{"formula": "KAlTe2", "sg": "I-4m2", "xc": "HSE06 hybrid DFT", "calculated smallest direct band-gap energy Eg,dir [eV]": 2.23}
{"formula": "monoclinic Cs4NiSn4", "sg": "C2/c, No. 15", "xc": "HSE06 hybrid DFT", "calculated smallest direct band-gap energy Eg,dir [eV]": 0.62}
{"formula": "tetragonal Ru(CN)2", "sg": "P42/mnm, No. 136", "xc": "r2SCAN meta-GGA", "calculated smallest direct band-gap energy Eg,dir [eV]": 1.04}
{"formula": "orthorhombic Cs2CoO3", "sg": "Cmcm, No. 63", "xc": "r2SCAN+U", "calculated smallest direct band-gap energy Eg,dir [eV]": 0.98}
{"formula": "monoclinic platinum tetrabromide", "sg": "P21/c, No. 14", "xc": "HSE06 hybrid DFT", "calculated smallest direct band-gap energy Eg,dir [eV]": 1.97}
{"formula": "orthorhombic Na2H2S3O10F2", "sg": "P21212, No. 18", "xc": "r2SCAN+rVV10", "calculated smallest direct band-gap energy Eg,dir [eV]": 6.46}
{"formula": "triclinic CsAlGe2S6", "sg": "P1, No. 1", "xc": "DFT (PBE)", "calculated smallest direct band-gap energy Eg,dir [eV]": 2.64}
{"formula": "orthorhombic Sr2SiS4", "sg": "Ama2, No. 40", "xc": "HSE06 hybrid DFT", "calculated smallest direct band-gap energy Eg,dir [eV]": 4.43, "experiment": "Sr2SiS4 (monoclinic P21/m): band gap 4.35 eV (powder, diffuse reflectance)"}